Calculated properties

- SiGeO₄ (Pnc2): GGA-PBEsol average volume per atom 8.5 Å³/atom
- sodium hydride (NaH) (P6₃/mmc): r²SCAN orientationally averaged electronic relative permittivity εr,∞ 2.885, directionally averaged long-wavelength refractive index 1.698, signed birefringence (nε − nω) -0.020; vs experimental value: NaH (Fm-3m): refractive index 1.47 (at 589 nm, 298 K)
- Mg2Cd3S2Se3 (R3m), on the lattice of Mg2Zn3S2Se3: GGA-PBEsol (remark: doubtful) orientationally averaged electronic relative permittivity εr,∞ 5.964, directionally averaged long-wavelength refractive index 2.442
- Cd₄SSe₃ (R3m), -2% (0001) biaxial strain: r²SCAN+D3(BJ) average volume per atom 26.9 Å³/atom
- tantalum nickel boride (TaNi₂B₂) (I4/mmm): rVV10 density of states within about 0.2 eV of the Fermi energy 0.597 states/eV per atom
- AuCu₄Ag intermetallic (F4̄3m): PET-OMat-S (machine-learned potential) bulk modulus 124 GPa
- hafnium niobium tungsten carbide (HfNbW₂C₄) (Cmmm), lattice parameters set to HfNbTi₂C₄ values: TM density of states within about 0.2 eV of the Fermi energy 0.342 states/eV per atom
- PdAl₂ intermetallic (Fm3̄m), +2.4% (001) biaxial strain: r²SCAN theoretical density 5.075 g cm⁻³, average nearest-neighbor distance ⟨dNN⟩ 2.575 angstrom, minimum distance from Pd to its nearest neighbors 2.575 angstrom, longest Pd bond length in the first coordination shell 2.575 angstrom, εzz (z normal to the (001) plane) -2.645 %
- zirconium scandium arsenide (ZrSc₇As₄) (I4̄2m): r²SCAN+SOC formation energy per atom -1.11 eV per atom
- Ga₆P₂AsSb₃ (P3m1), uniaxial [0001] strain of +3.6%: GAM (remark: without LO-TO splitting) top zone-centre optical mode 319 cm^-1
- BAl₄Sb₅ (I4̄): r²SCAN average volume per atom 26.9 Å³/atom
- K4ZnP2 (R-3m): PBEsol+D3(BJ) average volume per atom 31.3 Å³/atom; vs experimental value: volume 34.53 Å³/atom (diffraction)
- In₃SbSeS (Cmcm): revTPSS density of states within about 0.4 eV of the Fermi energy 0.321 states/eV per atom
- CaAu₂Sn₂ intermetallic (I4/mmm): r²SCAN formation energy per atom -0.44 eV per atom
- MgAu₂Sn intermetallic (Fm3̄m): r²SCAN+rVV10 formation energy per atom -0.27 eV per atom
- CaZnAsH (R-3m): GGA-PBEsol CBM effective mass 0.46 m_e